First-principles data

When cubic perovskite CaTiO3 is calculated with DFT-PBEsol, the average volume per atom is 11.4 Å³ per atom. Experimentally, CaTiO3 (Pnma) has a volume of 11.17 Å³/atom (298 K, diffraction). When rhombohedral SnCO4 in R-3m, #166 is calculated with DFT (r2SCAN), the formation energy per atom is -0.95 eV per atom. We ran hybrid DFT (HSE06) on tetragonal Pb3SnRu2O9 in P4/mmm, #123 and found that its maximum atom-resolved spin moment is 1.084 μB. When Hf2ZrNbO8 in Pmm2 (-0.8% biaxial strain in the (001) plane) is calculated with PET-OMat-S (machine-learned potential), the average volume per atom is 11.1 Å³ per atom. We ran DFT-PBE on Hf2Cr3B6 in Cmmm and found that its formation energy per atom is -0.45 eV per atom. When SnNbGe2 in P-4m2 is calculated with DFT-PBE, the single-crystal elastic constant C13 is 50.74 GPa, the single-crystal elastic constant C33 is 75.08 GPa, the single-crystal elastic constant C44 is 4.42 GPa, the Poisson's ratio νH in the Hill approximation is 0.451, the polycrystalline longitudinal elastic wave velocity vl is 3.450 km/s and the speed of sound (shear waves, polycrystal) is 1.035 km/s. We ran DFT-PBE on corundum-type Tl2O3 (remark: doubtful) and found that its single-crystal elastic constant C44 is 26.66 GPa, its Poisson's ratio νH in the Hill approximation is 0.367, its polycrystalline longitudinal elastic wave velocity vl is 3.883 km/s, its speed of sound (shear waves, polycrystal) is 1.781 km/s and its Debye characteristic temperature from elastic data is 241.9 K. When cubic Sb in Pm-3m, #221 is calculated with PBEsol+D3(BJ), the average volume per atom is 27.4 Å³ per atom. Measurements on it find a volume of 31.55 Å³/atom (diffraction). When rhombohedral LiScS2 in R-3m, #166 (-2% (0001) biaxial strain) is calculated with DFT (r2SCAN), the softest optical mode frequency at q = 0 (negative if unstable) is 192.7 cm⁻¹. When trigonal ordered Ge1.5Si0.5C in P3m1, #156 (pressure: 1 GPa) is calculated with rVV10, the average DOS within approximately ±0.2 eV of the Fermi level is 0.289 states/eV per atom. We ran SevenNet-0 (machine-learned potential) on trigonal CdZn2O3 in P3m1, #156 and found that its formation energy per atom is -1.29 eV per atom. We ran WC on tetragonal TaNb4VN6 in P4/mmm, #123 (pressure: 10 GPa) and found that its calculated energy band gap is 0.00 eV. We ran DFT-PBE on TiNb4C2N3 in R-3m (at 2.5 GPa) and found that its length of lattice vector a is 3.110 Å, its c-axis lattice parameter is 38.28 Å, its ρ is 7.544 g/cm3, its mean nearest-neighbour distance is 2.193 Å, its shortest N–neighbor distance in the first coordination shell is 2.199 Å and its distance from N to its farthest first-shell neighbor is 2.239 Å. We ran DFT-PBE on zuktamrurite (FeP2) and found that its calculated energy band gap is 0.46 eV. Measurements on it find a band gap of 0.4 eV (C18). We ran DFT (r2SCAN) on stannite Cu2ZnGeS4 and found that its average volume per atom is 18.5 Å³ per atom. When delafossite AgTaN2 (+1% (11-20) biaxial strain) is calculated with DFT (r2SCAN), the conduction-band effective mass is 0.36 m0. When orthorhombic ordered PbS0.5Se0.25Te0.25 in Pmm2, #25 is calculated with DFT (r2SCAN) (remark: doubtful: it includes the strain energy of another functional's geometry), the formation energy per atom is -0.56 eV per atom. We ran DFT-PBEsol on tetragonal AuBi in P4/mmm, #123 and found that its average DOS within approximately ±0.4 eV of the Fermi level is 0.398 states/eV per atom. When alpha-GaN is calculated with RPBE+D3, the average volume per atom is 12.1 Å³ per atom. In experiments on it, the volume is 11.52 Å³/atom (diffraction). When trigonal ordered WSe1.25Te0.75 in P3m1, #156 is calculated with SevenNet-0+D3(BJ) (machine-learned potential), the bulk modulus B0 is 55 GPa. When orthorhombic ordered TiGa0.5Al0.5 in Cmmm, #65 is calculated with PET-OMat-S (machine-learned potential) (remark: without LO-TO splitting), the maximum zone-center phonon frequency (no LO-TO splitting) is 319 cm⁻¹. When Mg3Zn2Cd3S8 in Pm is calculated with DFT-PBE, the hole effective mass (harmonic mean over directions) is 0.505 m0. When clausthalite (PbSe) is calculated with DFT (LDA), the modulus of rigidity (Hill average) is 32.21 GPa, the Young's modulus (Voigt–Reuss–Hill average) is 81.72 GPa, the single-crystal elastic constant C11 is 152.7 GPa, the single-crystal elastic constant C12 is 11.86 GPa, the single-crystal elastic constant C44 is 17.90 GPa and the Poisson's ratio νH in the Hill approximation is 0.269. In experiments on it, the shear modulus is 26.2 GPa (isotropic average of measured elastic constants), the Young's modulus is 65.2 GPa (300 K, ultrasonic pulse-echo), the C11 is 123.7 GPa (rock salt, 298 K), the C12 is 19.3 GPa (300 K), the C44 is 15.91 GPa (298 K) and the Poisson's ratio is 0.27 (polycrystal, PECS sintered). We ran DFT-PBE on orthorhombic TiSi in Cmmm, #65 (uniaxially strained by +1% along [001]) and found that its average DOS within approximately ±0.2 eV of the Fermi level is 0.562 states/eV per atom and its mean Fermi speed is 4.687 10⁵ m/s.